DFT results

Within DFT-r2SCAN, the (100) surface of Sr2MgWO6 (space group I4/m) (5.6 Å film) is found to have a computed minimum vertical band gap of 3.076 eV. When bulk Sr2MgWO6 (I4/m) is measured, the optical gap is 3.6 eV (at room temperature, from the onset of optical absorption). Within DFT-PBE, a (10-10) film of Al (about 7 Å thick, with Ni for the outermost Al) is found to have a work function of 4.52 eV. A (111)-oriented surface of alpha-Sn (space group Fd3̄m, no. 227) (15.1 Å thick hydrogen-passivated film) was studied in DFT-PBE, where its electron affinity equals 4.22 eV. The (110) surface of zinc-blende GaN (space group F-43m) (8.0 Å film) was studied in PET-OMAD-S (machine-learned potential), where its surface energy equals 1.88 J/m2. Within LAK, an As-on-C substitution (As_C) (3-fold site) in NbSiC₂ (space group R3m, no. 160) (substitution level 1/14) is found to have a near-Fermi-level density of states (DOS, window half-width ≈ 0.4 eV) of 0.313 states/eV per atom. Cs substituting for Ac in Ac (space group Fm-3m) (3.7% Cs) was studied in DFT-r2SCAN (remark: doubtful), where its near-Fermi-level density of states (DOS, window half-width ≈ 0.4 eV) equals 1.573 states/eV per atom. Within DFT-PBEsol, CdNi₃O₄ (space group Pm3̄m, no. 221) is found to have a near-Fermi-level density of states (DOS, window half-width ≈ 0.4 eV) of 0.685 states/eV per atom, a spin polarization near the Fermi level of -38.07 % and a highest spin moment of any atom of 1.436 μB. An atomically thin sheet of ordered W₀.₅Mo₀.₅Se₂ (space group C2/m, no. 12) (1-layer) was studied in DFT (LDA), where its IP equals 5.72 eV. GeSiO₃ (space group R3̄, no. 148) was studied in DFT (LDA), where its hole conductivity effective mass (directional harmonic mean) equals 0.583 m_e. Within DFT-PBEsol, a (010)-oriented surface of AlB₃N₃P (space group Cm, no. 8) (d_slab = 4.2 Å) is found to have a surface energy of 1.39 J/m2. Ti₃C₂N (space group Immm, no. 71) was studied in PET-OMAD-S (machine-learned potential), where its modulus of rigidity (Hill average) equals 171.3 GPa, its Hill-averaged Young's modulus equals 421.0 GPa, its highest Gamma-point phonon wavenumber of the calculated cell equals 680.8 cm^-1, its mixing enthalpy with respect to Fm3̄m TiN and Fm3̄m TiC equals -49.73 meV atom⁻¹, its polycrystalline Poisson's ratio ν (Hill average) equals 0.229 and its longitudinal sound speed in the polycrystalline material equals 9.681 km s⁻¹. An atomically thin sheet of rhombohedral graphite (C) (space group R3̄m, no. 166) (3 layers thick) was studied in rev-vdW-DF2, where its softest optical mode frequency at q = 0 (negative if unstable) equals 21.29 cm^-1. A (101̄0)-oriented surface of VTaC₂ (space group R3̄m, no. 166) (d_slab = 4.4 Å) was studied in DFT-PBE, where its average nearest-neighbour interatomic distance equals 1.982 angstrom, its extent of the slab's atomic coordinates along the surface normal equals 3.442 angstrom and its minimum atomic pair distance r_min equals 1.874 angstrom. The (100) surface of orthorhombic ZnSiN2 (space group Pna21) (5.2 Å film) was studied in HSE06@PBE, where its electron affinity equals 2.87 eV. orthorhombic InS was studied in DFT-r2SCAN, where its computed electronic band gap equals 1.82 eV. As measured, it has a band gap of 1.9 eV (orthorhombic). Neutral interstitial Al (Alᵢ) in AlAs (32-atom host supercell, Al-rich regime) was studied in MACE-MPA-0+D3(BJ) (machine-learned potential), where its E_form equals 1.82 eV. Neutral antisite In on the Al sublattice (In_Al) in InAl₂Sb₃ (space group I4̄m2, no. 119) (30-atom supercell, referenced to the pure elements) was studied in PET-OMat-S (machine-learned potential), where its E_form equals 0.08 eV. Within DFT-PBE, neutral antisite Al on the Pt sublattice (Al_Pt) in FeSi-type PtAl (periodic cell with 32 atoms) is found to have an average displacement of first-nearest-neighbor atoms away from the defect site of 0.125 angstrom and a maximum host-atom displacement of 0.142 angstrom. A neutral Ge vacancy (V_Ge) in beta-Ge₃N₄ (space group P6₃/m, no. 176) (28-atom host supercell, Ge-rich regime) was studied in PET-OMat-S (machine-learned potential), where its E_form equals 8.87 eV. An Al-on-Ge substitution (Al_Ge) in LaCu₂Ge₂ (space group I4/mmm, no. 139) (substitution level 1/10) was studied in PET-MAD-S 1.6 (machine-learned potential), where its energy of substitution equals 0.40 eV. Within DFT-PBEsol, ordered PtSi₀.₅Ge₀.₅ (space group Pmc2₁, no. 26) is found to have a near-Fermi-level density of states (DOS, window half-width ≈ 0.4 eV) of 0.268 states/eV per atom. Within DFT-PBEsol, a P-on-S substitution (P_S) in Zn₆SSe₅ (space group P3m1, no. 156) (substitution level 1/4) (remark: doubtful) is found to have a net spin magnetization integrated over the cell of 0.324 μB and a highest spin moment of any atom of 0.044 μB. NaSn₂ (space group C2/m, no. 12) was studied in MACE-MPA-0 (machine-learned potential), where its formation energy per atom equals -0.15 eV atom⁻¹. Experiment gives it a formation enthalpy of -62.75 kJ/mol (298 K, acid solution calorimetry). The (0001) surface of C40 VSi2 (space group P6222) (4.2 Å film) was studied in DFT-PBEsol, where its work function equals 4.42 eV. Experimentally, VSi2 (P6422) has a work function of 4.63 eV (photoemission in ultrahigh vacuum).